Calculated properties

GGA-PBEsol gives WTi2TaC4 (R3m, #160) an electronic DOS in a window of about ±0.2 eV centered on the Fermi energy of 0.336 states/eV per atom, a Hill shear modulus of 212.4 GPa, a polycrystalline Young's modulus (Hill) of 519.8 GPa, an elastic stiffness constant C11 of 591.3 GPa, an elastic stiffness constant C12 of 154.3 GPa and an elastic stiffness constant C13 of 196.6 GPa.
PET-OMat-S (machine-learned potential) predicts that Fe4Ga3 (I4/mmm) (on the lattice of Fe4Al3) has a lowest Γ-point phonon frequency excluding acoustic modes (imaginary reported as negative) of 87.07 cm^-1.
HSE gives LiCuIn2Te2Se2 (Fmm2, #42) a maximum zone-centre vibrational frequency of the computational cell of 336.5 cm^-1 and a mixing energy relative to LiCuIn2Te4 and LiCuIn2Se4 in the I-42m structure of 15.7 meV per atom.
TM predicts that MoZn6 (Fm-3m, #225) has an electronic DOS in a window of about ±0.2 eV centered on the Fermi energy of 0.721 states/eV per atom.
r²SCAN predicts that Zr2TiSSe5 (Cm, #8) (remark: doubtful: it includes the strain energy of another functional's geometry) has a formation energy per atom of -1.51 eV per atom.
mBEEF predicts that Cs2TeCl4IBr (I4mm, #107) has a mean atomic volume of 38.0 Å^3/atom.
HSE03 predicts that Cu2FeBr4 (I-42m, #121) has a calculated band-gap energy of 2.50 eV.
GGA-PBEsol predicts that CdSnZn2Te4 (I-4, #82) (ε_[001] = +0.75%, uniaxial) has a mean atomic volume of 33.2 Å^3/atom.
DD-RSH-CAM+SOC gives CdAg2TiS4 (I-4, #82) a calculated Eg (direct) of 3.035 eV.
r²SCAN+rVV10 gives ilmenite nickel titanium trioxide (R-3, #148) (ε_[1-100] = +1.5%, uniaxial) (remark: not the ground state) a net magnetization of 0.40 Bohr magnetons per atom. In experiments on unstrained NiTiO3 (R-3), the saturation moment per atom is 0.446 μB (in a saturating field, 1.5 K, pulsed-field magnetisation).
PET-OMat-S (machine-learned potential) predicts that CrRu (Pm-3m) has a mean atomic volume of 13.4 Å^3/atom.
HSE gives Sr2ScTaO6 (P4/mmm, #123) a calculated band-gap energy of 4.52 eV.
GGA-PBEsol predicts that In2NAs (P3m1, #156) (under biaxial strain of -3% in the (10-10) plane) (remark: doubtful) has an intrinsic resistivity at 300 K of 62.9 uOhm cm.
r²SCAN gives ZrZnNi4 (F-43m) (at 2.5 GPa) a lattice parameter a of 6.682 angstrom, a mass per unit volume of 8.712 g/cm3, a mean nearest-neighbour (NN) spacing of 2.487 angstrom and a mean Zn-site bond distance (CN = 16) of 2.800 angstrom. When ZrZnNi4 (F-43m) at ambient pressure is measured, a = 6.792 Å (powder, X-ray diffraction).
GGA-PBEsol gives RbLiZnF6 (P312, #149) (uniaxially strained by +1.5% along [0001], zero transverse strain) (remark: doubtful: the average over energy may be far from the value at the Fermi level itself, and can even change the other way) an electronic DOS in a window of about ±0.2 eV centered on the Fermi energy of 1.252 states/eV per atom.
GGA-PBEsol gives Al2Ga2PAsSb2 (Amm2) a mean atomic volume of 25.0 Å^3/atom.
r²SCAN+rVV10 predicts that NbMoTe4 (P-6m2) has a mean atomic volume of 26.4 Å^3/atom.
rVV10 predicts that ZrTeS4 (P2/m, #10) has a lowest Γ-point phonon frequency excluding acoustic modes (imaginary reported as negative) of 39.99 cm^-1.
GGA-PBEsol predicts that Ba2MgS3 (Immm, #71) (remark: doubtful) has a hole conductivity effective mass (directional harmonic mean) of 0.718 m_0.
r²SCAN gives beryllium monosulfide (P42/mnm, #136) a maximum zone-centre vibrational frequency of the computational cell of 619.7 cm^-1.
GGA-PBEsol gives BaAg2SiTe3Se (Cm) (remark: without LO-TO splitting) a highest optical phonon frequency at Γ of 390 cm^-1.
GGA-PBEsol predicts that BeMg3Te2S2 (Cm) has a hole conductivity effective mass (directional harmonic mean) of 0.583 m_0, a Hill shear modulus of 17.79 GPa, a polycrystalline Young's modulus (Hill) of 47.71 GPa, a maximum zone-centre vibrational frequency of the computational cell of 468.3 cm^-1, a mixing energy relative to BeMg3Te4 and BeMg3S4 in the Cm structure of 59.46 meV per atom and a Poisson's ratio (Hill) of 0.341.
TM predicts that PdNiO2 (R-3m, #166) has a mean atomic volume of 10.6 Å^3/atom.
PET-OMat-S (machine-learned potential) predicts that LaSc3GaN5 (R3m, #160) has a lowest Γ-point phonon frequency excluding acoustic modes (imaginary reported as negative) of 59.34 cm^-1, a directionally averaged lattice thermal conductivity κL at room temperature of 2.328 W/m·K, a κ_lat ⊥ c at room temperature of 2.803 W/m·K, a phonon thermal conductivity along the c-axis at room temperature of 1.379 W/m·K and an average κL at room temperature (isotopically pure) of 2.329 W/m·K.